First-principles data

Pd6Au2B [Fm-3m]; r2SCAN meta-GGA; V/N: 14.8 Å^3/atom
Rb3CuO3 [P63/m]; r2SCAN meta-GGA (remark: the magnetic order is undecided); highest magnetic moment on any atom: 0.77 μ_B; μ_0M_s: 0.15 T; energy gain of the FM state over the most stable alternative spin configuration: 0.0 meV per magnetic atom
Ca2Pb [Fm-3m], temperature: 300, doping: 20; a constant relaxation time in r2SCAN with spin-orbit coupling; Seebeck coefficient at room temperature and an electron concentration of 10²⁰ cm⁻³ in the constant relaxation time approximation: -115 μV K⁻¹; Seebeck coefficient at room temperature and a hole concentration of 10²⁰ cm⁻³ in the constant relaxation time approximation: 233 μV K⁻¹
MnHf3N3 [P4/mmm], compare: mixture; DFT (PBEsol); PBEsol equilibrium volume: 11.54 Å^3/atom; formation energy calculated with the PBEsol functional: -1.608 eV per atom; maximum atomic moment m_max at the PBEsol level: 0.60 μ_B
Cs2MgSn2Sb4 [Ibam]; DFT (PBE); ρ: 4.46 g/cc; E_compound − E_competing phases: 31 meV/atom; energy of cohesion: 2.51 eV per atom
HfNCl [R-3m]; r2SCAN+rVV10; ρ: 7.46 g/cc; E_compound − E_competing phases: -159 meV/atom; energy of cohesion: 6.46 eV per atom
CsK2Cd3Sb3 [P63/mcm]; r2SCAN+rVV10; formation energy: -0.49 eV per atom
BiTaO4 [I41/a]; HSE06 hybrid DFT; V/N: 13.3 Å^3/atom; vs expt.: BiTaO4 (Pnna): volume = 13.72 Å³/atom (diffraction)
Fe3VO6 [R-3], transition: Curie; r2SCAN+U fit to orders, Monte Carlo; Curie temperature from exchange parameters fitted to energies of magnetic configurations: 718 K
KHSO4 [P21/c]; an optimally tuned hybrid (PBE-based); computed optimally tuned hybrid-functional separation between the lowest direct gap and the fundamental gap: 0.02 eV; tuned fraction of short-range exact exchange: 38.8 %; spread of the WF selected for tuning: 1.94 Å²
CsLi2Cl3 [P-4m2]; r2SCAN+rVV10; V/N: 24.7 Å^3/atom
CsFeO2 [P212121]; r2SCAN+U; highest magnetic moment on any atom: 3.67 μ_B; μ_0M_s: 0.00 T; energy gain of the FM state over the most stable alternative spin configuration: -349 meV per magnetic atom; vs expt.: CsFeO2 (Pbca): ordered moment = 3.9 μB (for Fe, neutron powder diffraction)
LiSnSe2 [P-3m1]; r2SCAN+rVV10; V/N: 22.1 Å^3/atom
Ac4S3F2 [R-3m]; r2SCAN+rVV10; formation energy: -2.84 eV per atom
LaPtAuSn [F-43m]; DFT (PBE); ρ: 11.76 g/cc; energy of cohesion: 4.73 eV per atom; DOS(EF): 0.60 per eV per atom
Na2CuTaSe4 [P-42m]; r2SCAN meta-GGA; formation energy: -0.96 eV per atom
Cs4KAgAs2 [P63/mmc]; r2SCAN+rVV10; computed Eg (direct): 0.70 eV
Tl2MoBr6 [C2/m]; r2SCAN+U; ρ: 5.69 g/cc
C2NS2Br3 [P-1]; r2SCAN+D4; V/N: 23.6 Å^3/atom
B-V2O5 [C2/c]; r2SCAN+rVV10; magnetic moment per atom: 0.00 μB per atom
Cs2SnI4Br2 [Imm2]; r2SCAN+rVV10; magnetic moment per atom: 0.00 μB per atom
FeHf(BO3)2 [R-3]; DFT (PBE); V/N: 10.3 Å^3/atom
Bi2O2S [Pnnm]; DD-r2SCANH with spin-orbit coupling; computed bandgap: 1.39 eV
Mg2InO2(BO3) [Cmc21]; r2SCAN meta-GGA; formation energy: -2.54 eV per atom